First-principles data

| Compound | Symmetry | Case | Method | Remark | Result | expt. |
|---|---|---|---|---|---|---|
| orthorhombic copper metagermanate | - | Pt substitutional on Ge (PtGe), substitution level 1/8 | r²SCAN+D3(BJ) | not the ground state; doubtful | theoretical largest energy gap near the Fermi level 0.405 eV; theoretical E<sub>gap</sub> (HOMO-LUMO) 0.405 eV | undoped CuGeO3 (orthorhombic chain germanate, Pmma): band gap = 3.5 eV (optical absorption) |
| Sc3Ir2Cu | Cmmm | - | vdW-DF2 | - | electronic DOS in a window of about ±0.4 eV centered on the Fermi energy 0.552 states/eV per atom | - |
| AlRu<sub>4</sub>Nb<sub>2</sub>Ti | #166 | neutral Ru-on-Al antisite defect (RuAl), cell size N<sub>atoms</sub> = 32 | r²SCAN+SOC | - | electronic DOS in a window of about ±0.4 eV centered on the Fermi energy 0.427 states/eV per atom | - |
| OsLi<sub>2</sub>Cl<sub>6</sub> | #148 | Ni substitutional on Li (NiLi), substitution level 1/8 | r²SCAN+rVV10 | - | lattice constant a 6.147 angstrom; cell length c 17.08 angstrom; average nearest-neighbor distance at the 6-coordinate dopant site 2.406 angstrom; volume change per atom -0.268 % | - |
| Al6As5Se | C2/m | - | DFT-HSE06 | - | theoretical band gap 0.0 eV | - |
| Ni<sub>5</sub>Pt<sub>6</sub>Mn (001) | #10 | film thickness 6.5 Å | HISS | doubtful: the cells may be in different spin or electronic states, so their differences needn't come from the stated change | electronic DOS in a window of about ±0.2 eV centered on the Fermi energy 0.277 states/eV per atom; spin polarisation in the vicinity of the Fermi level -10.60 % | - |
| AgAu<sub>2</sub>SrGe (010) | #44 | film thickness 9.0 Å | DFT-HSE06 | - | electron work function 3.5 eV | - |
| Ni<sub>2</sub>Ba<sub>3</sub>O<sub>6</sub> (101) | #139 | film thickness 7.6 Å | DFT-r2SCAN | - | surface energy σ 0.7 J/m2 | - |
| IrMn<sub>2</sub>Si (110) | #216 | film thickness 6.1 Å | DFT-PBEsol | doubtful | net spin moment 1.0 μB per atom | - |
| Ag<sub>2</sub>Ba | #191 | - | DFT-r2SCAN | - | lattice constant a 4.861 angstrom; cell length c 4.360 angstrom; crystal density 6.572 g/cc; mean nearest-neighbour (NN) spacing 3.055 angstrom; shortest interatomic distance d<sub>min</sub> 2.806 angstrom | - |
| Nb2VW | Fm-3m | (110) surface, 4.5 Å film | DFT-PBEsol | - | surface energy σ 2.7 J/m2 | - |
| SnSiGe2 | Imm2 | (110) surface, 11.8 Å film, hydrogen-capped | HSEsol | - | theoretical band gap 1.5 eV | - |
| LaSrNaF<sub>6</sub> | #143 | neutral H in an interstitial position (H<sub>i</sub>), cell size N<sub>atoms</sub> = 27 | DFT-PBEsol | doubtful | largest atomic spin magnetic moment 0.739 μ_B | - |
| Zr<sub>5</sub>HfN<sub>6</sub> | #187 | neutral Hf vacancy (VHf), 48-atom cell, μ<sub>i</sub> = μ<sub>i</sub>(pure element) | PET-OMAD-S (machine-learned potential) | - | E<sub>form</sub> 5.0 eV | - |
| ZnCoIr<sub>2</sub> (100) | #119 | film thickness 3.7 Å | DFT-r2SCAN | - | mean nearest-neighbour (NN) spacing 2.472 angstrom; distance between the top and bottom atomic planes of the slab 3.636 angstrom; shortest interatomic distance d<sub>min</sub> 2.429 angstrom | - |
| TiMoSe4 | Cm | neutral Mo-on-Ti antisite, 36-atom cell | r²SCAN+D3(BJ) | - | electronic DOS in a window of about ±0.4 eV centered on the Fermi energy 0.494 states/eV per atom | - |
| Rb2KV3Cl18 | Imm2 | - | DFT-r2SCAN | doubtful: it includes the strain energy of another functional's geometry | E<sub>mix</sub> (ref. KVCl<sub>6</sub> and RbVCl<sub>6</sub>, both F-43m) 0.089 meV atom⁻¹ | - |
| TiZrLu<sub>2</sub>O<sub>7</sub> | #74 | - | DFT-PBEsol | - | onset energy of strong light absorption (abs. coeff. 10/μm) 3.286 eV; R(589 nm) 17.59 %; n(589 nm) 2.445; imaginary refractive index (589 nm) 0.000; n(193 nm) 2.731; imaginary refractive index (193 nm) 1.038 | - |
| Cu4Zn2Si2S6TeSe | Pm | - | SevenNet-0 (machine-learned potential) | - | shear sound speed (polycrystalline) 2.201 km s⁻¹; Debye temperature from elastic constants 272.6 K | - |
| PbHg<sub>2</sub>Cu<sub>4</sub>GeS<sub>6</sub>Se<sub>2</sub> | #8 | - | MACE-MPA-0 (machine-learned potential) | - | E<sub>form</sub> -0.2 eV/atom | - |
| Fe<sub>3</sub>Mo<sub>4</sub> | #65 | neutral Mo vacancy (VMo) (15-fold site), cell size N<sub>atoms</sub> = 42 | HISS | - | electronic DOS in a window of about ±0.4 eV centered on the Fermi energy 0.501 states/eV per atom; spin polarisation in the vicinity of the Fermi level 0.41 %; total spin magnetic moment of the cell 1.543 μ_B; largest atomic spin magnetic moment 3.094 μ_B | - |
| C15 Ir<sub>2</sub>Yb | - | Sc substitutional on Yb (ScYb), substitution level 1/8 | DFT-PBEsol | - | substitutional energy -0.4 eV | - |
| AuVNb | #65 | - | DFT-r2SCAN | - | electronic DOS in a window of about ±0.4 eV centered on the Fermi energy 0.728 states/eV per atom; G<sub>Hill</sub> 58.98 GPa; polycrystalline Young's modulus (Hill) 160.2 GPa; E<sub>mix</sub> (ref. Nb<sub>2</sub>Au and V<sub>2</sub>Au, both Fmmm) 21.97 meV atom⁻¹; polycrystalline Poisson's ratio ν (Hill average) 0.358; polycrystalline longitudinal elastic wave velocity v<sub>l</sub> 4.777 km s⁻¹ | - |
| trirhenium nonachloride | #166 | S substitutional on Cl (SCl) (site 3 of 3), substitution level 1/18 | DFT-HSE06 | - | total spin magnetic moment of the cell 1 μ_B | - |